Simulation summary

r2SCAN gives RbN (P4/nmm, #129) a V/N of 37 Å3/atom.
r2SCAN+rVV10 predicts that Ta3Te5 (C2/m, #12) has a V/N of 27 Å3/atom.
r2SCAN+U+rVV10 gives CuFe(CO3)2 (P21/c, #14) a maximum local magnetic moment of 3.53 Bohr magnetons, a magnetization of 0.00 T and an energy advantage of parallel spin alignment over the best alternative arrangement of -1 meV per magnetic atom.
r2SCAN+U+rVV10 predicts that BiCrGeO5 (C2/c, #15) has a theoretical E_g of 2.0 eV.
r2SCAN gives AgAuSe2 (P42/mmc) a theoretical E_g of 0.0 eV.
r2SCAN predicts that Ni11S24 (P2/m, #10) has a V/N of 16 Å3/atom.
r2SCAN gives FeHf2ZrN5 (C2/m, #12) a V/N of 13 Å3/atom.
r2SCAN+rVV10 gives CuSn2Bi3 (P-3, #147) a V/N of 31 Å3/atom.
r2SCAN predicts that CsHgF2 (P4/nmm, #129) has a ΔE_f of -2.1 eV atom⁻¹.
r2SCAN gives 3R-zirconium dichloride a ΔE_f of -2.0 eV atom⁻¹. Experimentally, ZrCl2 (phase not stated) has a formation enthalpy of -502 kJ/mol (298.15 K).
r2SCAN gives Mn4Fe5 (P-3m1, #164) a ΔE_f of 0.1 eV atom⁻¹.
r2SCAN predicts that AgNOF4 (P4/ncc, #130) has a total magnetic moment per atom of 0.0 μ_B/atom.
r2SCAN gives yttrium(III) oxide (Y2O3) (I-42d, #122) a theoretical E_g of 3.6 eV. When Y2O3 (bixbyite, Ia-3) is measured, the band gap is 5.5 eV.
r2SCAN predicts that ZnNbF6 (P42nm, #102) has a ΔE_f of -3.0 eV atom⁻¹.
r2SCAN gives Ti2Co2NiCuIn2 (P-4m2, #115) a maximum local magnetic moment of 1.52 Bohr magnetons, a magnetization of 0.28 T, a magnitude of the spin polarization at the Fermi level of 17 % and an energy advantage of parallel spin alignment over the best alternative arrangement of 8 meV per magnetic atom.
r2SCAN gives Zr4PtSi4 (Amm2, #38) a modulus of rigidity of 99 GPa and a Young's modulus E of 248 GPa.